Simulation summary

PBEsol run on In5SnSb3Te (space group P1), -1.2% uniaxial strain along [010] finished: E_strained − E_unstrained = 0.703 meV per atom, applied uniaxial stress (σ > 0 for tension) = -0.528 GPa
HSE06 run on Zn3PbHgS3Te2 (space group Cm, No. 8), on the lattice of CdHgZn3S3Te2 finished: calculated min. direct gap = 1.791 eV
PBEsol run on ZrCu3S4 (zirconium copper sulfide) (space group P-43m, No. 215), on the lattice of TiCu3S4 (remark: doubtful: the average over energy may be far from the value at the Fermi level itself, and can even change the other way) finished: D(E) averaged from about 0.2 eV below to about 0.2 eV above E_F = 0.882 states/eV per atom
DSH+SOC run on ordered CuGaS0.5Te1.5 (space group C2, No. 5), -1% biaxial strain in the (001) plane finished: calculated band gap E_g = 1.65 eV
HSEsol run on RuCoPbO6 (space group P312), at 8 GPa (remark: doubtful) finished: calculated band gap E_g = 1.09 eV
PBEsol run on intermetallic FeCoSn4 (space group I422, No. 97) finished: magnetization M = 0.18 μB/atom
SG4 run on NaLi2P (space group R3m) finished: lowest Γ-point phonon frequency excluding acoustic modes (imaginary reported as negative) = 117.3 cm⁻¹
r2SCAN run on cubic double perovskite TaErBa2O6 finished: ΔE_f = -3.45 eV/atom
HSE03 run on PtPbBiO6 (platinum lead bismuth oxide) (space group P312, No. 149) finished: B_0 = 108 GPa
r2SCAN run on intermetallic MgAuZn2 (space group I4/mmm, No. 139), on the lattice of MgPdZn2 (remark: without LO-TO splitting) finished: highest optical phonon frequency at Γ = 296 cm⁻¹
optB86b-vdW run on Sn3Pb3S2Se4 (space group C2) finished: calculated band gap E_g = 0.00 eV
r2SCAN+SOC run on ordered Ga0.25Al0.75As0.25P0.75 (space group P3m1, No. 156) finished: volume = 21.1 Å^3/atom
PBEsol+DMFT run on ordered V2Ga0.5Al0.5N (space group P-6m2, No. 187) finished: largest long-lived d-shell local moment in the paramagnetic state = 0.235 Bohr magnetons, largest equal-time local magnetic moment of any d shell = 1.842 Bohr magnetons, quasiparticle mass renormalization = 1.328
r2SCAN run on SiC (space group P3m1, No. 156), +3% uniaxial strain along [11-20] (remark: without LO-TO splitting) finished: highest optical phonon frequency at Γ = 934 cm⁻¹ [expt.: unstrained SiC (3C (zinc blende), F-43m): highest zone-centre phonon = 797.5 cm⁻¹ (292 K, FTIR reflectance)]
PBEsol+DMFT run on intermetallic RhCo7 (space group Fm-3m, No. 225) finished: largest long-lived d-shell local moment in the paramagnetic state = 0.909 Bohr magnetons, largest equal-time local magnetic moment of any d shell = 1.662 Bohr magnetons, quasiparticle mass renormalization = 2.371
r2SCAN run on intermetallic Pt2CuZn5 (space group I4/mmm, No. 139) finished: intrinsic resistivity at 300 K = 9.8 μΩ-cm
PET-MAD-S 1.6 (machine-learned potential) run on B3N2P (space group I-4m2, No. 119), +1.5% biaxial strain in the (110) plane finished: direction-averaged lattice contribution to the thermal conductivity at 300 K = 126.9 W/mK, in-plane (⊥ c) lattice thermal conductivity at 300 K = 149.6 W/mK, mean κ_lat of the monoisotopic crystal at T = 300 K = 137.9 W/mK
r2SCAN run on Y4Hf3ZrP4 (space group C2/m) finished: ρ = 7.401 g/cm^3, average nearest-neighbor distance = 2.852 angstrom, a-axis lattice constant = 5.662 angstrom, unit cell dimension b = 15.49 angstrom, cell parameter along the c axis = 5.662 angstrom, lattice parameter β (conventional cell) = 90.44 °
r2SCAN run on intermetallic TaPt3 (space group Pm-3m, No. 221) finished: volume = 15.7 Å^3/atom [expt.: TaPt3 (Pmmn): volume = 15.39 Å³/atom (diffraction)]
PBEsol run on SrTiO3 (space group Pnma), on the lattice of CaTiO3 (remark: doubtful: two programs disagree under PBEsol) finished: static relative permittivity = 124.7 [expt.: unstrained SrTiO3 (cubic, Pm-3m): static permittivity = 310]
PBEsol run on intermetallic Ta3IrGa5 (space group P-62m, No. 189) finished: ΔE_f = -0.18 eV/atom
LDA run on AgCu5 (space group P4/mmm) finished: D(E) averaged from about 0.2 eV below to about 0.2 eV above E_F = 0.302 states/eV per atom
LDA run on ordered Ga2Se0.5Te2.5 (space group R-3m, No. 166) finished: ΔE_f = -0.21 eV/atom
HSE06 run on Ir3Ga2B (iridium gallium boride) (space group Pmm2, No. 25) finished: D(E) averaged from about 0.2 eV below to about 0.2 eV above E_F = 0.195 states/eV per atom